First-principles data

| compound | symmetry | case | functional | remark | result | observed |
|---|---|---|---|---|---|---|
| CaMgPt2Al | I-4m2 | (100) surface, 8.2 Å film | DFT-r2SCAN | doubtful | average DOS within approximately ±0.2 eV of the Fermi level 0.336 states/eV per atom | - |
| Ni₂Se₃S | C2/m, #12 | freestanding sheet, number of layers: 1 | HSE06+D3(BJ) | - | E_vac − E_CBM 4.9 eV | - |
| TiSnSSe₃ | Pm, #6 | freestanding sheet, number of layers: 1 | DFT-r2SCAN | - | work function φ 6.0 eV | - |
| RuRh₂Pt | I4/mmm, #139 | (100) surface, slab thickness = 7.6 Å | optB86b-vdW | - | work function φ 5.4 eV | - |
| WMoSTe₃ | P3m1, #156 | neutral sulfur antisite on the tellurium site (S_Te) (site 6 of 6), supercell size: 48 atoms | r2SCAN+rVV10 | - | average displacement of first-nearest-neighbor atoms away from the defect site -0.070 Å; max. displacement of host atoms 0.072 Å | - |
| VZn₃Ga₃ | R3̄m, #166 | - | DFT-PBEsol | - | formation enthalpy -0.1 eV/atom | - |
| Ca₅Ag | C2/m, #12 | - | DFT-PBEsol | - | average DOS within approximately ±0.4 eV of the Fermi level 1.093 states/eV per atom | - |
| ScCoPtGa | F4̄3m, #216 | (110) surface, slab thickness = 8.7 Å | DFT-r2SCAN | - | average DOS within approximately ±0.2 eV of the Fermi level 0.379 states/eV per atom; near-E_F spin polarization 5.31 %; maximum site-projected spin moment 1.492 μB | - |
| Sn4PtS3Se7 | Cm | - | rVV10 | doubtful: differences from other cells or methods may come from unequal k-meshes, smearings or other settings | CBM effective mass 0.72 m₀ | - |
| Co₆Pd | R3̄m, #166 | - | DFT-r2SCAN | - | average DOS within approximately ±0.4 eV of the Fermi level 0.808 states/eV per atom; near-E_F spin polarization -67.22 %; maximum site-projected spin moment 1.928 μB | - |
| wurtzite MgSe | - | - | DFT-r2SCAN | - | a 4.216 Å; lattice parameter c 6.805 Å | a = 4.145, c = 6.723 Å (hexagonal) |
| CrIr₂Pd | R3̄m, #166 | (112̄0) surface, slab thickness = 4.0 Å | DFT-HSE06 | - | computed E_gap 0.0 eV | - |
| Ba₂ScPd₄Sn₃ | P4̄m2, #115 | neutral missing palladium atom (v_Pd) (site 3 of 3), 30-atom cell, chemical potentials of the pure elements | r2SCAN+SOC | doubtful: it includes the strain energy of another functional's geometry | E_form 1.9 eV | - |
| BaCa₆Mg₂ | P4/mmm, #123 | - | DFT-HSE06 | - | average DOS within approximately ±0.4 eV of the Fermi level 0.925 states/eV per atom | - |
| Pt₇Ag₂ | P3̄1m, #162 | (0001) surface, slab thickness = 20.7 Å | DFT-PBEsol | - | average DOS within approximately ±0.2 eV of the Fermi level 1.160 states/eV per atom | - |
| LaYGa₂ | P4/mmm, #123 | - | optPBE-vdW | - | average DOS within approximately ±0.2 eV of the Fermi level 0.569 states/eV per atom; average Fermi velocity 3.995 10⁵ m/s | - |
| RhNbSe₂Te₂ | Pm, #6 | sulfur dopant on a selenium site (S_Se) (next to 2 Nb and 1 Rh), sublattice concentration 1/8 | DFT-r2SCAN | doubtful: it includes the strain energy of another functional's geometry | substitution energy -0.3 eV | - |
| Ag₄Al₃ | Immm, #71 | - | DFT-HSE06 | doubtful: it includes the strain energy of another functional's geometry | formation enthalpy -0.1 eV/atom | - |
| CdTe | Pbca, #61 | - | rVV10 | doubtful: it includes the strain energy of another functional's geometry | formation enthalpy -0.3 eV/atom | CdTe (zincblende, F-43m): formation enthalpy -22.1 kcal/mol |
| Ti₃Te₄ | C2/m, #12 | (110) surface, slab thickness = 7.1 Å | DFT-HSE06 | doubtful: it includes the strain energy of another functional's geometry | surface energy σ 0.7 J m-2 | - |
| AgP₃O₈ | C2/m, #12 | - | DFT-HSE06 | - | a 7.691 Å; unit-cell edge length b 4.834 Å; lattice parameter c 8.260 Å; density 3.579 g cm⁻³; ⟨d_NN⟩ 1.586 Å; ∠(a, c) of the conventional cell 96.56 degrees | - |
| Al₂O₃ | Pm, #6 | - | DSH | - | computed widest gap in the density of states around E_F 8.651 eV; computed gap between the highest occupied and lowest unoccupied levels 8.651 eV | Al2O3 (sapphire, R-3c): band gap 9.25 eV |
| Np₂NSb | R3̄m, #166 | (112̄0) surface, slab thickness = 10.0 Å | DFT (LDA) | - | work function φ 3.3 eV | - |
| NiPS | Pca2₁, #29 | - | DFT-r2SCAN | - | average volume per atom 14 A^3/atom | NiPS (P213): volume 14.16 Å³/atom (diffraction) |